Computed values

DFT-r2SCAN run on molybdenum ruthenium silicide (MoRuSi) (No. 187) finished: θD from the mean sound velocity = 451.3 K
DFT-r2SCAN run on ordered Cd0.75Hg0.25Se (No. 160) finished: θD from the mean sound velocity = 170.2 K
DFT-PBEsol run on Na2Cs4SbP (No. 187) finished: θD from the mean sound velocity = 132.9 K
DFT-PBEsol run on intermetallic Co3PtAl4 (No. 47) finished: θD from the mean sound velocity = 509.8 K
DFT-PBEsol run on hafnium rhodium germanide (HfRhGe) (No. 62) finished: θD from the mean sound velocity = 354.7 K [experiment: HfRhGe (P-62m): Debye temperature 310 K (single crystal, calorimetric, low-temperature specific heat in 1 T)]
DFT-r2SCAN run on CdAu2SiSe3Te (No. 8), external pressure of 0.5 GPa finished: θD from the mean sound velocity = 150.8 K
DFT-PBEsol run on Au2KAsO4 (No. 23) finished: θD from the mean sound velocity = 139.5 K
DFT-r2SCAN run on Y4AsC2Se (No. 10) finished: θD from the mean sound velocity = 390.3 K